Simulation summary

We ran DFT (LDA) on Co2MnIn intermetallic [Fm-3m] (remark: without LO-TO splitting) and found that its ω_max(Γ) is 254 cm^-1.
We ran DFT (LDA) on the titanium vanadium silicide TiVSi [P4/nmm] (remark: without LO-TO splitting) and found that its ω_max(Γ) is 419 cm^-1.
We ran DFT-r2SCAN on the barium iridium oxide Ba2IrO4 [I4/mmm] (remark: without LO-TO splitting) and found that its ω_max(Γ) is 551 cm^-1.
When MgV2S4 [C2/m] (on the lattice of MgV2Se4) is calculated with DFT-PBEsol (remark: without LO-TO splitting), the ω_max(Γ) is 424 cm^-1.
When the cesium cadmium hydride Cs2CdH4 [I4/mmm] is calculated with DFT-PBEsol (remark: without LO-TO splitting), the ω_max(Γ) is 1060 cm^-1.
We ran DFT-HSE06 on trigonal BaSi2 [P-3m1] (+1.8% shear strain between [0001] and [1-100]) (remark: without LO-TO splitting) and found that its ω_max(Γ) is 416 cm^-1. In the lab, BaSi2 (orthorhombic, Pnma) shows a highest zone-centre phonon of 486 cm⁻¹ (film, Raman microscopy).
When Ba2SrP2O6 [C2/m] is calculated with DFT-PBEsol (remark: without LO-TO splitting), the ω_max(Γ) is 896 cm^-1.
We ran DFT-PBEsol on IrAl4 [R-3m] (remark: without LO-TO splitting) and found that its ω_max(Γ) is 358 cm^-1.
When HgGaAlS3Se [P1] is calculated with DFT (LDA) (remark: without LO-TO splitting), the ω_max(Γ) is 442 cm^-1.
We ran DFT-r2SCAN on ordered InP0.75Sb0.25 [R3m] (remark: without LO-TO splitting) and found that its ω_max(Γ) is 323 cm^-1.
When TaPt2S3Se3 [P3m1] is calculated with rVV10 (remark: without LO-TO splitting), the ω_max(Γ) is 312 cm^-1.
We ran DFT-r2SCAN on BeHg6Se5Te2 [R3m] (remark: without LO-TO splitting) and found that its ω_max(Γ) is 511 cm^-1.